DFT results

compound  symmetry  case  functional  result  experiment
Y3Si2  P4/mbm, tetragonal  at the lattice parameters of Sc3Si2  DFT-PBEsol  electron-phonon resistivity at 300 K 89 micro-ohm cm  -
magnesium indium sulfide  I-4, tetragonal  -  DFT-PBEsol  cell volume per atom 25 Å³ per atom  MgIn2S4 (Fd-3m): volume 21.80 Å³/atom (diffraction)
BaSb2B2O7  R32, rhombohedral  -  SevenNet-l3i5+D3(BJ) (machine-learned potential)  Hill shear modulus 29.80 GPa; Young's modulus E in the Hill approximation 79.68 GPa; C11 154.9 GPa; C12 79.10 GPa; C13 47.86 GPa; C33 102.2 GPa  -
In2Al2P3Sb  R3m, rhombohedral  +2% isotropic strain within the (11-20) plane  DFT-HSE06  lowest q = 0 optical phonon frequency ν_opt (minus sign if imaginary) 47.55 1/cm  -